1. CdHg2Zn2Se5 [R3m], R3m order with 12% unlike pairs: DFT (LDA) calculated energy band gap 0.00 eV
2. Sc₃VCo₄ [P4/mmm, #123]: DFT-r2SCAN average DOS within approximately ±0.2 eV of the Fermi level 0.783 states/eV per atom
3. InGa₂TeSe₂ [P3m1, #156]: HSE06+D3 calculated minimum vertical band gap 0.980 eV
4. LaCr2AlO6 [R3]: r2SCAN+rVV10 (remark: not the ground state) net magnetic moment μ 0.60 μB per atom
5. Li2PbMnCl6 [P-1], spins up-up-down: HSE06+SOC calculated energy band gap 3.94 eV
6. Nb5In3 [Cmmm]: DFT-r2SCAN calculated energy band gap 0.00 eV
7. NaRuBiSbO₆ [R3, #146]: optPBE-vdW average DOS within approximately ±0.2 eV of the Fermi level 0.479 states/eV per atom, spin polarization around the Fermi energy -98.77 %, highest spin magnetic moment among all atomic sites 0.785 μ_B
8. HfWB₂ [Amm2, #38]: PET-OMat-S (machine-learned potential) enthalpy of formation -0.64 eV/atom
9. CoNi₃ [I4/mmm, #139]: DFT-r2SCAN volumetric mass density 9.220 g cm⁻³, average nearest-neighbor distance 2.450 angstrom, unit-cell edge length a 3.465 angstrom, c 14.11 angstrom, average nearest-neighbor distance at the 12-coordinate Co site 2.465 angstrom
10. Au2CuPbSe4 [I-42m]: optB88-vdW (remark: doubtful: it includes the strain energy of another functional's geometry) enthalpy of formation -0.04 eV/atom
11. CoNi2Sn3 [P-3m1]: DFT-r2SCAN average volume per atom 15.5 Å³ per atom
12. ScAl₃S₄F₄ [P3m1, #156]: DFT (LDA) (remark: doubtful: it relaxed to a cell whose proportions differ from the given one's by over 8%) average volume per atom 18.6 Å³ per atom
13. MnNi₅Ga₆ [Immm, #71], +2% (001) biaxial strain, out-of-plane dimension fixed: DFT-HSE06 (remark: not the ground state; doubtful: it relaxed to a cell whose proportions differ from the given one's by over 8%) calculated energy band gap 0.00 eV
14. FeNi₅ [P4/mmm, #123], ε_biax = +1% in the (001) plane: DFT-PBEsol average DOS within approximately ±0.2 eV of the Fermi level 1.277 states/eV per atom, spin polarization around the Fermi energy -71.67 %, highest spin magnetic moment among all atomic sites 2.614 μ_B, E_strained − E_unstrained 1.804 meV/atom, mean biaxial stress (tension positive) 2.729 GPa
15. RbMgP [P4/nmm, #129]: DFT-r2SCAN bulk modulus K 29 GPa
16. CaSi2 [P42/mnm]: r2SCAN+D3(BJ) calculated energy band gap 0.00 eV [experimental value: CaSi2 (6-layer polytype, R-3m): band gap 0 eV (metallic, no gap)]
17. W₆Ni₇ [R-3m, #166], ε_biax = +1.5% in the (0001) plane: DFT-r2SCAN average DOS within approximately ±0.4 eV of the Fermi level 1.060 states/eV per atom, E_strained − E_unstrained 9.780 meV/atom, mean biaxial stress (tension positive) 8.055 GPa
18. NaH₆PO₆ [P2₁2₁2₁, #19], under 7.5 GPa pressure: N12 direction-averaged optical dielectric constant 2.361, static refractive index n(0) averaged over directions 1.537 [experimental value: NaH6PO6 (P212121) at ambient pressure: refractive index 1.4629 (single value)]
19. Zn₂ScPN₄ [I-4, #82], at the lattice parameters of Zn₂GaPN₄: DFT-PBEsol modulus of rigidity (Hill average) 61.73 GPa, Young's modulus (Voigt–Reuss–Hill average) 169.9 GPa, C11 291.1 GPa, C12 182.4 GPa, C13 210.7 GPa
20. C24H14N2O2Se2 [P21/c]: HSEsol calculated energy band gap 1.60 eV
21. C4H12F4O2Se2Sn2 [P-1]: r2SCAN+D3(BJ)-ATM average volume per atom 11.9 Å³ per atom
22. Pd₂GeSe₆ [C2/m, #12]: r2SCAN+D3(BJ) average nearest-neighbor distance at the 3-coordinate Se site 2.530 angstrom
23. C22H14N2 [P21/c], at 2 GPa: HSE06+D3 unit-cell edge length a 9.124 angstrom, unit-cell parameter b 5.058 angstrom, c 14.79 angstrom, volumetric mass density 1.595 g cm⁻³, average nearest-neighbor distance 1.154 angstrom, min. C–1NN distance 1.077 angstrom
24. LiVIrAl [F-43m, #216], at the lattice parameters of LiTaIrAl: DFT-r2SCAN average nearest-neighbor distance 2.654 angstrom, average nearest-neighbor distance at the 8-coordinate V site 2.654 angstrom